Crystal  Space group  System  Theory  Volume per atom [Å³ per atom]  measured
Au4In7Sb  Amm2  -  PET-OMAD-S (machine-learned potential)  23.6  -
ScInGa2O6  R3  -  SevenNet-0 (machine-learned potential)  11.3  -
rock salt boron nitride  -  -  optB88-vdW  5.5  BN (F-43m): volume 5.91 Å³/atom (diffraction)
ZrSn3C4  P-43m  under uniaxial strain of +1.5% in the [001] direction  r2SCAN meta-GGA  16.3  -
HfTiVN3  I4mm  -0.5% biaxial strain in the (001) plane  DFT (PBEsol)  9.8  -
NaCl-type tin(II) selenide  -  -  MACE-MPA-0 (machine-learned potential)  27.6  volume 27.27 Å³/atom (diffraction)
SnSi5C6  Cm  +1.2% (001) biaxial strain  GFN1-xTB (tight binding)  11.7  -
Co5Pd  R32  under uniaxial strain of -3% in the [1-100] direction  DFT (PBEsol)  11.0  -
Ga4Al2Sb2PN3  Pm  under uniaxial strain of +1.6% in the [001] direction  MACE-MPA-0 (machine-learned potential)  19.5  -
ordered Cs0.5Rb0.5GeBr3  P4/mmm  -  DFT (PBE)  35.1  -
NbW3C2N2  Pmm2  -2% biaxial strain in the (001) plane  DFT (PBEsol)  10.1  -
La2MnAlO6  P4/mmm  -  PET-OMat-S (machine-learned potential)  11.6  -
LiCu2  P-3m1  -  r2SCAN meta-GGA  11.9  -
Ga4Te3Se  P3m1  +2.25% biaxial strain in the (0001) plane  PBE+D3(BJ)  29.5  -
strontium zirconium oxide  Imma  -  MACE-MPA-0+D3(BJ) (machine-learned potential)  14.2  SrZrO3 (Pnma): volume 13.79 Å³/atom (diffraction)
W2Mo2Se7Te  Pm  -1% biaxial strain in the (001) plane  GFN1-xTB (tight binding)  19.1  -
AgCl  F-43m  -  SevenNet-0 (machine-learned potential)  27.8  AgCl (Fm-3m): volume 21.33 Å³/atom (diffraction)
SrMn3O7  Pmmn  -  PBE+U  13.8  -
GaAlPAs  Pmm2  -  MACE-MPA-0 (machine-learned potential)  22.1  -
AgAuNi4Sn4  Pm  -  SevenNet-l3i5 (machine-learned potential)  17.4  -
In7PAs3Sb3  Imm2  -1% (001) biaxial strain  PET-OMAD-S (machine-learned potential)  30.2  -
TiV2NbO8  Cmmm  +2.4% (100) biaxial strain  DFT (PBEsol)  10.8  -
NaV2Cr3O8  Cm  -  PBE+U  11.4  -
ordered CsCl0.5Br0.5  P4/mmm  -  DFT-LDA  33.8  -